Within HSE12s+SOC, Ba10N4S3Se [P1] is found to have a volume per atom of 30.8 Å3/atom.

Within r2SCAN+D3(BJ), C4HN5 [P2_1/c] (+1.6% biaxial strain in the (010) plane) is found to have a volume per atom of 12.4 Å3/atom. In the lab, unstrained C4HN5 (P21/c) shows a volume of 12.52 Å³/atom (110 K, diffraction).